First-principles data

Q: What does DFT-LDA give for tetragonal CuV (space group P4/mmm)?
A: The volume per atom is 11.7 Å³/atom.

Task: estimate the HISS result for orthorhombic Sn$_{2}$CuNiPd$_{4}$ (space group Pmmm).
Answer: lowest optical phonon frequency at Γ (imaginary shown as negative) 80.26 cm-1

Q: What does DFT-LDA give for GeBi2Sb2S7 (space group P-3m1)?
A: The volume per atom is 22.7 Å³/atom.

Q: What does DFT (PBEsol) give for orthorhombic GaMg$_{5}$Mn$_{2}$ (space group Pbam)?
A: The net magnetic moment μ is 0.80 μB per atom.

Q: What does r2SCAN+D3(BJ) give for monoclinic Te$_{3}$Se$_{4}$ (space group C2/m) (at 4.5 GPa)?
A: The largest Se–ligand distance in the first coordination shell is 2.854 Å and the ΔV/V$_{0}$ is -12.31 %.

Task: estimate the DFT-LDA result for trigonal Ag$_{2}$Se (space group P$\bar{3}$m1).
Answer: electronic density of states near the Fermi level (within about 0.2 eV) 0.296 states/eV per atom

Task: estimate the DFT (PBEsol) result for monoclinic Hf$_{2}$ZrPb$_{3}$O$_{9}$ (space group Cm).
Answer: volume per atom 14.2 Å³/atom

Q: What does r2SCAN+D3(BJ) give for hexagonal Xe (space group P6$_{3}$/mmc)?
A: The volume per atom is 61.1 Å³/atom.

Q: What does DFT (r2SCAN) give for orthorhombic MoW$_{5}$Nb (space group Fmm2) (-2% biaxial strain in the (010) plane)?
A: The electronic density of states near the Fermi level (within about 0.2 eV) is 0.397 states/eV per atom and the mean in-plane normal stress in the tension-positive convention is -11.29 GPa.

Q: What does hybrid DFT (HSE06) give for tetragonal Pd$_{3}$PtFe$_{4}$ (space group P4/mmm)?
A: The electronic density of states near the Fermi level (within about 0.2 eV) is 0.436 states/eV per atom, the spin polarisation of the electronic states near the Fermi level is -54.05 % and the largest on-site spin moment is 3.488 μB.

Q: What does hybrid DFT (HSE06) give for tetragonal CuCa$_{3}$N$_{2}$O (space group P4/mmm)?
A: The ΔE$_{f}$ is -1.15 eV per atom.

Q: What does SevenNet-0 (machine-learned potential) give for CaBi2TiO6 (space group R3)?
A: The elastic constant C$_{44}$ is 28.07 GPa, the Hill-averaged Poisson ratio is 0.323, the polycrystalline P-wave velocity is 4.024 km s⁻¹, the transverse elastic wave velocity in the polycrystal is 2.056 km s⁻¹ and the θ$_{D}$ from the mean sound velocity is 281.2 K.

Task: estimate the DFT-LDA result for cubic BaSiO$_{3}$ (space group Pm$\bar{3}$m) (on the lattice of SrSiO3).
Answer: electron band mass 0.32 m₀

Q: What does DFT (PBEsol) give for trigonal Ag$_{3}$NiCo$_{2}$ (space group P3m1) (-1% biaxial strain in the (0001) plane)?
A: The electronic density of states near the Fermi level (within about 0.2 eV) is 0.997 states/eV per atom, the spin polarisation of the electronic states near the Fermi level is -68.43 %, the largest on-site spin moment is 1.755 μB and the mean in-plane normal stress in the tension-positive convention is -3.444 GPa.

Q: What does DFT (PBEsol) give for rhombohedral Sn$_{4}$Si$_{3}$ (space group R3m)?
A: The electronic density of states near the Fermi level (within about 0.4 eV) is 0.134 states/eV per atom.

Q: What does hybrid DFT (HSE06) give for tetragonal MnCu$_{2}$GeS$_{4}$ (space group I$\bar{4}$2m)?
A: The largest on-site spin moment is 4.444 μB.
In experiments on MnCu2GeS4 (Pmn21), the ordered moment is 4.3 μB (for Mn, neutron diffraction).